With MACE-MPA-0 (machine-learned potential), we obtain for MnTe (space group P63/mmc) (at 4 GPa) (remark: doubtful: it relaxed to a cell whose proportions differ from the given one's by over 8%) a V/N of 20.9 A^3/atom. Experimentally, MnTe (P63/mmc) at ambient pressure has a volume of 25.25 Å³/atom (diffraction).
With MACE-MPA-0 (machine-learned potential), we obtain for MgZn2O3 (space group P63mc, hexagonal) a V/N of 12.3 A^3/atom.
With PBE+U, we obtain for MnSb2O6 (space group P321, trigonal) a V/N of 12.3 A^3/atom. Experimentally, it has a volume of 11.73 Å³/atom (diffraction).
Calculations on Al3AsSb2 (space group P-4m2, tetragonal) (uniaxial strain ε = +2.25% along [001]) with PET-OMat-S (machine-learned potential) yield a V/N of 28.1 A^3/atom.
With PET-MAD-S 1.6 (machine-learned potential), we obtain for Ga2B3N3P2 (space group Cm) (at 15 GPa) a V/N of 9.6 A^3/atom.
Calculations on PtNi4Cu5 (space group P4/mmm, tetragonal) with r2SCAN yield a V/N of 11.5 A^3/atom.
With EAM (force field), we obtain for AgCuAl2 (space group P2/m, monoclinic) (remark: doubtful: it relaxed to a cell whose proportions differ from the given one's by over 8%) a V/N of 15.6 A^3/atom.
Calculations on Ru3Ni (space group Pmmm, orthorhombic) ((001) in-plane biaxial strain of -1%) with PBEsol yield a V/N of 12.5 A^3/atom.